CsSnBr3 in P4/mbm, -1.5% biaxial strain in the (001) plane
functional: HSE
lattice constant a: 8.085 Å
c: 5.953 Å
mass per unit volume: 4.193 g cm⁻³
average nearest-neighbour interatomic distance: 3.095 Å
shortest Cs nearest-neighbour distance: 3.737 Å
longest Cs–X distance (X = first-shell neighbor): 4.042 Å
experimental value: unstrained CsSnBr3 (P4/mbm): a = 8.179, c = 5.819 Å (270 K, synchrotron X-ray powder diffraction)

Al2MoTi3 in Cmmm, no. 65
functional: r²SCAN
lattice constant a: 4.528 Å
lattice parameter b: 13.58 Å
c: 6.239 Å
mass per unit volume: 5.082 g cm⁻³
average nearest-neighbour interatomic distance: 2.711 Å
shortest Mo nearest-neighbour distance: 2.688 Å

Al4Co5Fe in P4/mmm, no. 123, at 5 GPa
functional: GGA-PBEsol
lattice constant a: 2.799 Å
c: 13.99 Å
mass per unit volume: 6.947 g cm⁻³
average nearest-neighbour interatomic distance: 2.416 Å
shortest Al nearest-neighbour distance: 2.425 Å
longest Al–X distance (X = first-shell neighbor): 2.445 Å

Al3Cr4 in I4/mmm, no. 139, +1.6% biaxial strain in the (001) plane
functional: r²SCAN
remark: doubtful
lattice constant a: 3.041 Å
c: 20.74 Å
mass per unit volume: 5.005 g cm⁻³
average nearest-neighbour interatomic distance: 2.568 Å
shortest Al nearest-neighbour distance: 2.596 Å
longest Al–X distance (X = first-shell neighbor): 3.156 Å